DFT-r2SCAN predicts that Ce2Co12P7 (space group P-6) has a volume of 12.1 Å³ per atom.
DFT-r2SCAN gives MgGa2TiO6 (space group P-1) a volume of 10.9 Å³ per atom.
r2SCAN+U gives Ti2AsF (space group R-3m) a volume of 22.9 Å³ per atom.
r2SCAN+rVV10 predicts that Al3InO6 (space group C2/c, #15) has a volume of 10.4 Å³ per atom.
r2SCAN+rVV10 predicts that V7Si4Se18 (space group C2/m) has a volume of 22.0 Å³ per atom.
DFT-r2SCAN gives Co2IrMn (space group Fm-3m, #225) a volume of 12.7 Å³ per atom.
In experiments on SrBr2 (P4/n), the volume is 32.08 Å³/atom (diffraction). DFT-r2SCAN gives strontium bromide (SrBr2) (space group Pbca, #61) a volume of 34.0 Å³ per atom.
r2SCAN+rVV10 gives BeGe2P2 (space group P2, #3) a volume of 18.4 Å³ per atom.
r2SCAN+rVV10 predicts that Ba6Si2OS (space group C2/m) has a volume of 34.0 Å³ per atom.
r2SCAN+rVV10 predicts that AuTaTe5W (space group P63mc, #186) has a volume of 26.4 Å³ per atom.
When AlAs (F-43m) is measured, the volume is 22.67 Å³/atom (diffraction). r2SCAN+rVV10 gives aluminum arsenide (AlAs) a volume of 22.7 Å³ per atom.
DFT-r2SCAN predicts that DyFe4Al8 (space group I4/mmm) has a volume of 14.5 Å³ per atom.